Calculations on Ga<sub>2</sub>AlSbAs<sub>2</sub> (I-4m2, tetragonal) with DFT-PBE yield a lowest zone-centre optic mode frequency (negative when imaginary) of 57.97 cm⁻¹.

With DFT-PBE, we obtain for a 2D sheet of ordered SnS<sub>1.8</sub>Se<sub>0.2</sub> (strained +3% along both in-plane axes) (remark: doubtful) an E<sub>vac</sub> − E<sub>VBM</sub> of 6.62 eV.

Calculations on KNaCr<sub>2</sub>Se<sub>4</sub> (C2/m, monoclinic) (AFM, alternating (001) planes) with HSEsol yield a maximum site-projected spin moment of 3.080 μ_B.

Calculations on BaLa<sub>3</sub>P<sub>3</sub>S (P-6m2, hexagonal) (in the unit cell of BaLa<sub>3</sub>As<sub>3</sub>S) with DFT-PBE yield a calculated energy gap of 0.88 eV.

With DFT-HSE06, we obtain for lithium calcium aluminum fluoride (LiCAF) a calculated energy gap of 9.91 eV. Experimentally, it has an optical gap of 11.07 eV (VUV absorption edge at 112 nm).

With SevenNet-0+D3(BJ) (machine-learned potential), we obtain for Li<sub>6</sub>Hf<sub>2</sub>O<sub>7</sub> (C2/c, monoclinic) (+1.2% strain applied along the [100] axis) a strain energy of 0.838 meV/atom and a uniaxial stress (+ tensile, − compressive) of 2.188 GPa.

Calculations on zincblende gallium nitride (F-43m, cubic) with HSE06@PBE yield a calculated minimum direct band gap of 2.906 eV. As measured, GaN (F-43m) has a band gap of 3.23 eV (β, 300 K, direct).

With GFN1-xTB (tight binding), we obtain for InGa2N3 (P63mc) a G<sub>H</sub> of 42.13 GPa, a polycrystalline Young's modulus (Hill) of 109.4 GPa, a C<sub>11</sub> of 147.7 GPa, a C<sub>12</sub> of 61.18 GPa, a C<sub>13</sub> of 54.22 GPa and a C<sub>33</sub> of 182.9 GPa.

Calculations on CaV<sub>3</sub>Rh<sub>4</sub>O<sub>12</sub> (Im-3, cubic) with PBE+U yield a lattice constant a of 7.598 Å.

With DFT-PBEsol, we obtain for Mg<sub>3</sub>SeTe<sub>2</sub> (P-6m2, hexagonal) a heat of formation of -0.87 eV/atom.

With PET-OMAD-S+D3(BJ) (machine-learned potential), we obtain for Mg<sub>2</sub>Cd<sub>3</sub>Hg<sub>3</sub>S<sub>8</sub> (P222, orthorhombic) a heat of formation of -0.71 eV/atom.

Calculations on ZrTa<sub>2</sub>C<sub>3</sub> (P-3m1, trigonal) (+3.6% biaxial (0001) strain at constant perpendicular cell length) with PET-OMat-S (machine-learned potential) yield a strain energy of 57.65 meV/atom and a mean in-plane normal stress in the tension-positive convention of 20.29 GPa.